crystal & symmetry & case & method & remark & result & experiment \\
\hline
Ga6AlSb7 & Imm2 & - & LAK & - & volume per atom 30.7 Å³ per atom & - \\
ordered MnS0.5Se0.5 & P-6m2 & at 5 GPa & r2SCAN & - & net magnetization 0.00 Bohr magnetons per atom & - \\
Ga2AlNSb2 & Imm2 & - & PBE & - & heat of formation -0.04 eV atom⁻¹ & - \\
γ-InSe & R3m & +2.25% uniaxial strain along [11-20], other dimensions held & PET-MAD-S 1.6+D3(BJ) (machine-learned potential) & without LO-TO splitting & highest-frequency Γ mode without LO–TO splitting 228 cm^-1 & unstrained InSe (gamma (layered), R3m): highest zone-centre phonon 227 cm⁻¹ (Raman) \\
MnFe2CoNi8 & P4/mmm & -4.5% uniaxial strain along [001] & PBEsol & - & net magnetization 1.29 Bohr magnetons per atom & - \\
LuTaO4 & P-4m2 & on the lattice of ScTaO4 & PBEsol & - & avg. NN distance r_NN 2.060 Å; average distance from the Lu site to its 4 nearest neighbors 2.113 Å & - \\
Ga2PAs & P3m1 & - & PET-OMat-S (machine-learned potential) & - & K_0 66 GPa & - \\
rutile GeO2 & P42/mnm & - & r2SCAN & - & volume per atom 9.3 Å³ per atom & volume 9.21 Å³/atom (diffraction) \\
CrSb & Cmcm & - & PBE & doubtful: it includes the strain energy of another functional's geometry & relative energy vs. the P63/mmc polymorph -0.07 meV per atom & - \\
HfSeTe & P3m1 & - & PET-OMAD-S (machine-learned potential) & doubtful: it includes the strain energy of another functional's geometry & heat of formation -1.07 eV atom⁻¹ & - \\
Ta3CN2 & R32 & - & PBE & - & volume per atom 11.0 Å³ per atom & - \\
PbSi2CGe2 & P3m1 & - & PBEsol & - & DOS within ~0.4 eV of E_F 0.226 states/eV per atom & - \\
ordered In0.75Ga0.25Se0.5S0.5 & P3m1 & - & PBE+D3(BJ) & - & cell parameter a 3.884 Å; cell length c 16.24 Å; crystal density 4.980 g/cm^3; avg. NN distance r_NN 2.555 Å; min. S–1NN distance 2.436 Å; maximum distance from S to its first-shell neighbors 2.534 Å & - \\
Li2HOCl & Pnma & +2.4% biaxial strain in the (001) plane, other dimensions held & PBEsol & - & strain energy per atom 2.073 meV per atom; mean in-plane normal stress in the tension-positive convention 1.272 GPa & - \\
2H-AgAlO2 & - & +4.5% biaxial strain in the (0001) plane & PBE & - & calculated E_g^dir 2.766 eV & - \\
PbSnO2S & P4/mmm & at 3 GPa & TPSS & - & DOS within ~0.2 eV of E_F 0.027 states/eV per atom & - \\